{"formula": "TaNbC2", "sg": "R-3m", "xc": "MACE-MPA-0 (machine-learned potential)", "formation energy [eV per atom]": -0.6}
{"formula": "AsFe2O6Sb", "sg": "R3m, No. 160", "xc": "revPBE", "maximum local spin moment [Bohr magnetons]": 3.737}
{"formula": "MgCdZn4O6", "sg": "P3m1", "xc": "HSE06@PBE", "calculated maximum bandgap in the neighbourhood of the Fermi energy [eV]": 1.800, "calculated HOMO-LUMO gap [eV]": 1.800}
{"formula": "BaS (barium sulfide)", "sg": "P63/mmc, No. 194", "case": "(11-20) surface plane, 4.4 Å thick film", "xc": "PBEsol", "surface formation energy [J/m^2]": 0.5}
{"formula": "GePbSSe", "sg": "Pmn21, No. 31", "case": "(100) surface plane, 6.0 Å thick film", "xc": "PBEsol", "remark": "doubtful: the cell's symmetry or starting geometry may have kept it from a lower structure", "calculated energy gap [eV]": 0.4}
{"formula": "β-potassium bismuth sulfide", "case": "neutral V_S center, simulation box of 28 atoms", "xc": "r²SCANh", "calculated maximum bandgap in the neighbourhood of the Fermi energy [eV]": 1.868, "calculated HOMO-LUMO gap [eV]": 1.868, "measured": "KBiS2 (R-3m): optical gap 1.55 eV (at room temperature, by diffuse reflectance, on a powder)"}
{"formula": "HfSi8TiZr2", "sg": "Cm, No. 8", "case": "neutral Ti_Si center (site 3 of 6), 24-atom supercell, referenced to the pure elements", "xc": "PBE", "formation energy [eV]": 1.3}
{"formula": "stishovite (SiO2)", "sg": "P42/mnm", "case": "(001) surface, 5.4 Å film", "xc": "PBE", "IP [eV]": 7.9, "measured": "SiO2 (amorphous): ionisation energy 9.4 eV"}
{"formula": "Ru3IrO8", "sg": "P2/m", "xc": "LDA", "remark": "doubtful: it includes the strain energy of another functional's geometry", "formation energy [eV per atom]": -1.3}
{"formula": "HfO8Ti2Zr", "sg": "P2, No. 3", "xc": "PBEsol", "remark": "doubtful: it includes the strain energy of another functional's geometry", "ΔH_mix relative to ZrTi3O8 (C222) and ZrHf3O8 (C222) [meV/atom]": 9.369}
{"formula": "LiMn2NaS4", "sg": "Pmm2, No. 25", "xc": "r2SCAN", "remark": "not the ground state", "maximum local spin moment [Bohr magnetons]": 4.024}
{"formula": "HfO8Ti2V", "sg": "P-1, No. 2", "xc": "PET-OMat-S (machine-learned potential)", "transverse elastic wave velocity in the polycrystal [km/s]": 4.331, "Debye temperature from elastic constants [K]": 644.0}
{"formula": "CdIn4O8Zn", "sg": "F-43m, No. 216", "case": "neutral O_i center, simulation box of 28 atoms", "xc": "PBE+D3", "calculated maximum bandgap in the neighbourhood of the Fermi energy [eV]": 0.340, "calculated HOMO-LUMO gap [eV]": 0.313}
{"formula": "inverse Heusler Mn2RuSi", "sg": "F-43m", "xc": "PBEsol", "remark": "doubtful", "magnetic moment per atom [μB/atom]": 0.5}
{"formula": "Cr2Si2TeS5", "case": "sheet", "xc": "LDA", "remark": "not the ground state; doubtful: it includes the strain energy of another functional's geometry", "mixing energy relative to isostructural CrSiTe3 and CrSiS3 sheets [meV/atom]": 16.16}
{"formula": "HfNi2Si2", "sg": "I4/mmm, No. 139", "case": "(100) surface plane, 5.6 Å thick film", "xc": "RPBE", "remark": "doubtful: it includes the strain energy of another functional's geometry", "surface formation energy [J/m^2]": 2.0}